* RbAgMoCl6 in P312: r2SCAN+U+rVV10 average Bader volume of Rb 28.4 Å³, average Bader volume of Ag 19.4 Å³, average Bader volume of Mo 12.5 Å³, average Bader volume of Cl 31.8 Å³
* MnFeB2 in Pmn21: DFT-r2SCAN magnetic moment per atom 1.04 μB per atom [measured: MnFeB2 (alloy, Pnma): saturation moment per atom = 0.6816 μB (magnetometry)]
* Mg2V2O7 in P-1: r2SCAN shifted to the HSE06 gap refractive index for 589 nm light polarised at an angle of 35° to the b-axis 1.97, n(589 nm) at 36° from the a axis 2.09, index of refraction at 589 nm for light polarized 27° from the c-axis 2.16
* Rb2K2OI2 in I4/mmm: r2SCAN+rVV10 per-atom electron population of the occupied Rb(4p) states 6.0, centre of gravity of the occupied Rb 4p states with respect to the top of the valence band -11.74 eV, per-atom electron population of the occupied K(3p) states 6.0, centre of gravity of the occupied K 3p states with respect to the top of the valence band -13.88 eV, per-atom electron population of the occupied O(2p) states 5.4, centre of gravity of the occupied O 2p states with respect to the top of the valence band -0.37 eV
* In3Te in P63/mmc: r2SCAN+rVV10 occupied Te 5p band centre relative to EF -2.98 eV
* MgNb4VO12 in P1: r2SCAN+U C44 46.9 GPa, C55 52.4 GPa, C66 80.2 GPa, C14 16.8 GPa, C15 1.3 GPa, C16 -1.6 GPa
* Rb2ScUSe4 in P2/m: r2SCAN+rVV10 per-atom electron population of the occupied Rb(4p) states 6.0, occupied Rb 4p band centre relative to EF -12.55 eV, per-atom electron population of the occupied Sc(3d) states 1.6, per-atom electron population of the occupied U(6d) states 2.1, per-atom electron population of the occupied U(5f) states 3.1, occupied U 5f band centre relative to EF -0.47 eV
* Cs2TaI2Br4 in I4/mmm: r2SCAN+rVV10 Ta-site μ_spin magnitude (incl. SOC) 0.60 μB, total spin magnetic moment with spin-orbit coupling 0.98 μB per formula unit
* PdAuSn6 in C2/m: DFT-r2SCAN electronic DOS at the Fermi energy 0.51 per eV per atom
* Cu2Zn6Al in C2/m: DFT-r2SCAN average Bader volume of Cu 14.4 Å³, average Bader volume of Zn 13.8 Å³, average Bader volume of Al 10.3 Å³
* K6ReP4 in P63mc: DFT-r2SCAN average on-site plus induced spin moment μs per Re 0.93 μB
* LiY2FeO6 in R-3: r2SCAN+U shifted to the HSE06 gap ordinary refractive index at 589 nm 2.74, nc(589 nm) 2.76
* Ca12PtZn6 in Im-3: DFT-r2SCAN Ca 3d partial density of states at the Fermi level per eV per Ca atom 0.80, Pt 5d partial density of states at the Fermi level per eV per Pt atom 0.11, Zn 3d partial density of states at the Fermi level per eV per Zn atom 0.007
* MgNiW2O8 in P1: r2SCAN+U average Bader charge of Mg 1.77 e, average Bader charge of Ni 1.43 e, average Bader charge of W 3.15 e, average Bader charge of O -1.19 e
* RhPd2Au in R-3m: DFT-r2SCAN ΔEf 0.03 eV/atom
* Na2ZnGeSe4 in I-4: r2SCAN + spin-orbit coupling SOC-induced valence-band spin splitting 10 meV, spin-splitting coefficient αVB 0.18 eV Å, conduction-electron spin splitting 0.00 meV